Simulation summary

## strontium diiodide (SrI2) in R-3m, #166
rVV10 results
remark: without LO-TO splitting
maximum zone-center phonon frequency (no LO-TO splitting): 132 1/cm

## PbZnAuCuSe4 in I-4, #82
LDA results
D(E) averaged from about 0.2 eV below to about 0.2 eV above EF: 0.381 states/eV per atom

## ScYS3 in C2/m, #12
LDA results
remark: doubtful: it includes the strain energy of another functional's geometry
formation energy referenced to the P-3m1 phases of Sc2S3 and Y2S3: 15.18 meV per atom

## IrMnSrP2 in I-4m2, #119
PET-OMat-S (machine-learned potential) results
Hill-averaged shear modulus GH: 40.06 GPa
polycrystalline Young's modulus (Hill): 103.2 GPa
elastic constant C11: 178.7 GPa
elastic constant C12: 80.22 GPa
elastic constant C13: 51.85 GPa
elastic constant C33: 80.05 GPa

## As2SSe2 in Immm, #71
PBEsol results
D(E) averaged from about 0.4 eV below to about 0.4 eV above EF: 0.334 states/eV per atom
Hill-averaged shear modulus GH: 29.46 GPa
polycrystalline Young's modulus (Hill): 74.81 GPa
highest Γ-point phonon frequency of the simulation cell: 245.9 1/cm
Voigt-Reuss-Hill Poisson ratio ν_VRH: 0.270
polycrystalline longitudinal elastic wave velocity vl: 4.211 km s⁻¹

## In6SbPTe4 in C2/m
PBEsol results
V/N: 27.2 A^3/atom

## CdSn2ZnTe4 in C2/m
PBEsol results
D(E) averaged from about 0.2 eV below to about 0.2 eV above EF: 0.308 states/eV per atom

## SrGa2Se2Te2 in Cccm
PBEsol results
remark: without LO-TO splitting
maximum zone-center phonon frequency (no LO-TO splitting): 259 1/cm

## Al2Ga4As5Sb in P3m1, #156
HSE06 results
transverse acoustic velocity vT in polycrystalline form: 2.982 km s⁻¹
Debye temperature from elastic wave velocities: 341.6 K

## AuAg2Pd6Mg3 in C2/m, #12, biaxially strained by -0.8% in the (001) plane
r2SCAN results
minimum optical phonon frequency ω_min at the Γ point (imaginary modes negative): 50.18 1/cm

## SnAg3F7 in Cm, #8, under an applied pressure of 4 GPa
PBEsol results
cell length b: 7.156 Å
cell parameter along the c axis: 6.031 Å
crystallographic density Dx: 6.612 g/cc
mean nearest-neighbor separation: 2.115 Å
longest center-to-vertex distance in the Ag coordination polyhedron: 2.605 Å
volume change: -7.499 %

## TiPt6Si4 in P-6m2
HSE06 results
computed E_gap: 0.00 eV

## SrO in Pm-3m
AM05 results
E − E_rocksalt: 384.9 meV per atom

## Zn2CdMgTe4 in Amm2, #38
GW (G0W0@r²SCAN) results
computed Eg^dir: 2.331 eV

## Al6CuRh in Fm-3m, #225
PET-OMAD-S (machine-learned potential) results
polycrystalline longitudinal elastic wave velocity vl: 5.907 km s⁻¹
transverse acoustic velocity vT in polycrystalline form: 2.489 km s⁻¹
Debye temperature from elastic wave velocities: 344.5 K

## BeCd3Te4 in P-43m
SevenNet-l3i5 (machine-learned potential) results
enthalpy of formation: -0.43 eV per atom

## silver aluminium telluride (AgAlTe2) in I-42d, #122, under uniaxial strain of +1.6% in the [110] direction
PBEsol results
remark: doubtful
static εr: 10.9

## Ga3InP2Sb2 in C2, #5
PBEsol results
bulk modulus: 62 GPa

## Ga2Rh in I4/mcm, #140
PBEsol results
remark: without LO-TO splitting
maximum zone-center phonon frequency (no LO-TO splitting): 283 1/cm

## Mg2CaSb2O8 in P-3, #147
PBEsol results
elastic constant C33: 100.5 GPa
elastic constant C44: 10.95 GPa
Voigt-Reuss-Hill Poisson ratio ν_VRH: 0.380
polycrystalline longitudinal elastic wave velocity vl: 5.167 km s⁻¹
transverse acoustic velocity vT in polycrystalline form: 2.273 km s⁻¹
Debye temperature from elastic wave velocities: 302.4 K

## TiCsO6I in P312, #149, (0001) biaxial strain, ε∥ = -3%, ε⊥ = 0
r2SCAN results
static εr: 9.0

## gamma''-NbNi3 in I4/mmm, +1% uniaxial strain along [001]
r2SCAN results
V/N: 12.1 A^3/atom
expt.: unstrained NbNi3 (I4/mmm): volume 12.14 Å³/atom (diffraction)

## Hg2Cd3S4Se in R3m, #160
PBEsol results
enthalpy of formation: -0.45 eV per atom

## ordered Ga0.75Al0.25As in Pmm2, #25
PBEsol results
enthalpy of formation: -0.34 eV per atom

## ordered GeS0.5Te1.5 in Cm, #8, biaxially strained by +1.6% in the (001) plane
rVV10 results
remark: doubtful: it relaxed to a cell whose proportions differ from the given one's by over 8%
V/N: 33.6 A^3/atom

## Sn5GeSi3C3 in P31m, #157
optPBE-vdW results
enthalpy of formation: 0.71 eV per atom

## RuTa2 in P4/mmm, #123
HSE06 results
V/N: 16.4 A^3/atom

## PdInSb in P4/nmm
rSCAN results
V/N: 22.8 A^3/atom

## Sn2Mg2P3As in C2, #5
SOGGA results
remark: doubtful
relative permittivity εr (electronic contribution, averaged over directions): 9.974
directionally averaged long-wavelength refractive index: 3.158

## CdSnTeO6 in P312
RPA@r²SCAN results
enthalpy of formation: -1.46 eV per atom

## ScTiPt2 in Pmma
HSE06 results
V/N: 16.6 A^3/atom

## Cd2Hg2ZnTe5 in R3m
PBEsol results
bulk modulus: 43 GPa